{"formula": "Bi2SbAsSeTe5", "sg": "Pm", "xc": "PBE+D3(BJ)", "volume [Å³ per atom]": 31}
{"formula": "Ti", "sg": "P6/mmm", "xc": "r²SCAN", "volume [Å³ per atom]": 17, "observed": "Ti (P63/mmc): volume 17.64 Å³/atom (diffraction)"}